First-principles data

At the MACE-MPA-0 (machine-learned potential) level, WNbVCrC3 [Pm] shows a highest phonon frequency at q = 0 for the cell used in the calculation of 606.5 cm⁻¹ and an E$_{mix}$ (ref. WNbV$_{2}$C$_{3}$ and WNbCr$_{2}$C$_{3}$, both R3m) of 8.893 meV/atom.

At the LDA level, the (101) surface plane of tetragonal Zr$_{4}$AuGe [P4/mcc, #124] (8.4 Å slab) shows a calculated VBM–CBM gap of 0.00 eV.

According to vdW-DF-cx, the (100) surface plane of tetragonal Sr$_{2}$Pd [I4/mcm, #140] (14.9 Å slab) (remark: doubtful: it includes the strain energy of another functional's geometry) has a surface formation energy of 0.48 J m⁻².

At the r2SCAN+SOC level, the (001) surface plane of tetragonal RuRh$_{2}$ [I4/mmm, #139] (5.7 Å slab) shows an electronic DOS in a window of about ±0.2 eV centered on the Fermi energy of 1.253 states/eV per atom.

At the r2SCAN level, the (010) surface plane of monoclinic Cu$_{2}$CdGeS$_{3}$Se [Cm, #8] (3.9 Å slab) shows a surface formation energy of 0.53 J m⁻².

According to HSE06, a (100) film of Ba3Pd7In2 (about 14 Å thick (on the ordered crystal's own axes), with Ga for the outermost In) has a calculated VBM–CBM gap of 0.00 eV.

According to PET-OMat-S (machine-learned potential), hexagonal Zr$_{4}$GeC$_{2}$As [P$\bar{6}$m2, #187] has a ΔH$_{f}$ of -0.94 eV per atom.

According to LDA, tetragonal Si$_{3}$Ge$_{2}$Sn [I$\bar{4}$m2, #119] has a bulk modulus K of 78 GPa.

At the PBEsol level, Mo substituting for Sc in delafossite ScCuO2 [R-3m] (1 in 7) (remark: doubtful) shows a calculated largest energy gap near the Fermi level of 0.818 eV. In experiments on undoped ScCuO2 (3-layer polytype, R-3m), the optical gap is 3.88 eV (powder, UV-vis absorption spectra).

According to PBEsol, rhombohedral IrPd$_{2}$Sn$_{4}$ [R$\bar{3}$m, #166] has a frequency of the lowest Γ-point optical mode (negative values denote imaginary frequencies) of 57.24 cm⁻¹.

According to r2SCAN+D3(BJ), Zn$_{Ru}$ (q = 0) in tetragonal RuZnSn$_{4}$ [I4/mcm, #140] (24-atom supercell) has an electronic DOS in a window of about ±0.4 eV centered on the Fermi energy of 0.392 states/eV per atom.

According to LDA, a neutral H interstitial in W2S3Se [P3m1] (24-atom cell) (remark: doubtful) has a calculated largest energy gap near the Fermi level of 0.549 eV.